DFT results

Measurements on WSe2 (P63/mmc) find a smallest direct gap of 1.62 eV (spectroscopic ellipsometry). DFT-HSE06 gives 2H-tungsten diselenide a theoretical minimum direct band gap of 1.930 eV. DFT-r2SCAN predicts that Al2NAs (R-3m) has a density of states within about 0.2 eV of the Fermi energy of 0.300 states/eV per atom. DFT-PBEsol predicts that Sn5STe4 (Imm2) has a volume of 30 Å³/atom. DFT-r2SCAN predicts that SrY3Mg4 (P4/mmm) (on the lattice of SrCa3Mg4) has an elastic stiffness c33 of 36.94 GPa, an elastic stiffness c44 of 29.12 GPa, a Hill-averaged Poisson ratio of 0.209, a speed of sound (longitudinal, polycrystalline) of 4.192 km s⁻¹, a transverse wave speed c_T in a polycrystalline solid of 2.541 km s⁻¹ and a θ_D from elastic constants of 261.4 K. SOGGA gives Y2AsSb (P6_3/mmc) a density of states within about 0.4 eV of the Fermi energy of 0.244 states/eV per atom. DFT-r2SCAN predicts that Ag2HgGeTe4 (Pmn21) has a D_calc of 6.434 g/cm3, a mean nearest-neighbor separation of 2.678 Å, a cell length a of 8.927 Å, a cell parameter along the b axis of 7.780 Å, a c lattice constant of 7.427 Å and a mean bond length between the Te site and its 4 nearest neighbours of 2.762 Å. DFT-r2SCAN predicts that Ga2CuV (P4/mmm) has a volume of 13 Å³/atom. rSCAN gives magnesium pyroarsenate (P-1) a m_h* (harmonic average over directions) of 3.979 m₀ and a median ħω of optical transitions of 11.09 eV. HSE12s predicts that Cu4ScGd (P2_1/m) has a density of states within about 0.4 eV of the Fermi energy of 0.543 states/eV per atom, a spin polarization ratio near the Fermi energy of 4.60 % and a maximum local spin moment of 7.215 Bohr magnetons. Experimentally, AgGa0.5In0.5Te2 (alloy, I-42d) has a band gap of 1.12 eV (film, 295 K, optical absorption edge). DFT-PBEsol predicts that GaInAg2Te4 (I-42m) has a theoretical band gap E_g of 0.0 eV. DFT-HSE06 predicts that Al4Co3Ru (P4/mmm) has a theoretical band gap E_g of 0.0 eV. r²SCAN+SOC gives WNb6TaC4 (P3m1) (+1% (0001) biaxial strain, out-of-plane dimension fixed) a density of states within about 0.4 eV of the Fermi energy of 0.383 states/eV per atom.